First-principles data

Calculations on a (112̄0) slab of delafossite PdCoO₂ (R3̄m) (film thickness 4.2 Å) with r2SCAN yield a work function φ of 4.69 eV. As measured, PdCoO2 (R-3m) has a work function of 7.8 eV (single crystal, (0001) face, scanning tunnelling microscopy). Calculations on a sheet of InSbSe₃ (C2/m) (2 layers thick) with revPBE+D3(BJ) yield a work function φ of 5.23 eV. Calculations on a (0001) slab of MoAlSi (P3₂12) (film thickness 8.8 Å) with LDA yield a work function φ of 4.44 eV. With PBE, we obtain for the (11-20) surface of AuCu (P-6m2) (4.3 Å film) a work function φ of 5.00 eV. Calculations on a (001) slab of Pt2Mo-type MoNi₂ (film thickness 11.4 Å) with PBEsol yield a work function φ of 5.23 eV. With PBEsol, we obtain for a (101̄0) slab of CoCu (P6₃/mmc) (film thickness 6.4 Å) a work function φ of 4.88 eV. Calculations on a (0001) slab of Pt₂Bi₃Sb (R3̄) (film thickness 11.9 Å) with PBEsol yield a work function φ of 4.14 eV. Calculations on a (010) slab of V₂HfTa₂C₅ (Immm) (film thickness 8.8 Å) with PBE yield a work function φ of 3.46 eV. Calculations on a (110) slab of CrSi₂ (chromium disilicide) (I4/mmm) (film thickness 4.3 Å) with PBEsol (remark: doubtful) yield a work function φ of 4.42 eV. In experiments on CrSi2 (C40, P6222), the work function is 3.9 eV. With PBEsol, we obtain for a Sb-on-S substitution in a sheet of MoS₂ (moly disulfide) (12.5% Sb doping) (remark: doubtful) a work function φ of 5.17 eV. With PBEsol, we obtain for a (110) slab of Sc₂PtZn (Fm3̄m) (film thickness 6.9 Å) a work function φ of 3.74 eV. With PBE+D3, we obtain for B at a substitutional site in a sheet of C (carbon) (1/32 substitution) a work function φ of 5.11 eV. Calculations on a (112̄0) slab of TiTaCN (R3m) (film thickness 7.7 Å) with BLYP yield a work function φ of 3.00 eV. Calculations on a (001) slab of ZrSi₂ (zirconium disilicide) (Cmcm) (film thickness 9.1 Å) with PBE yield a work function φ of 4.31 eV. Measurements on ZrSi2 (Cmcm) find a work function of 3.9 eV. With vdW-DF-cx, we obtain for the (110) surface of InCo (Pm-3m) (13.0 Å film) a work function φ of 4.44 eV. Calculations on a (10-10) film of Hf (hafnium metal) (~11 Å thick, outermost Hf replaced by Zr) with PBE yield a work function φ of 3.69 eV. Calculations on a (001) slab of B31 nickel monosilicide (film thickness 8.4 Å) with r2SCAN yield a work function φ of 4.59 eV. In experiments on NiSi (Pnma), the work function is 4.82 eV. With r2SCAN+rVV10, we obtain for a sheet of NbSe₂ (niobium(IV) selenide) (P6₃/mmc) (2 layers thick) a work function φ of 5.78 eV. In the lab, NbSe2 (P63/mmc) shows a work function of 5.9 eV. Calculations on a (110) slab of B2 cobalt monoaluminide (film thickness 5.9 Å) with PBE yield a work function φ of 4.83 eV. With PBE, we obtain for the (010) surface of B5N2P3 (Imm2) (22.2 Å film) a work function φ of 5.16 eV. Calculations on the (001) surface of CoNiAl2 (P21) (4.6 Å film) with r2SCAN yield a work function φ of 4.69 eV. With rev-vdW-DF2, we obtain for a (010) slab of HfTaNbC₃ (Imm2) (film thickness 6.7 Å) a work function φ of 3.74 eV. Calculations on a (001) slab of orthorhombic nickel monogermanide (film thickness 5.8 Å) with LDA yield a work function φ of 4.51 eV. Calculations on a (110) slab of Mo (molybdenum) (Im3̄m) (film thickness 6.7 Å) with PBE yield a work function φ of 4.67 eV. As measured, it has a work function of 4.95 eV ((110) face).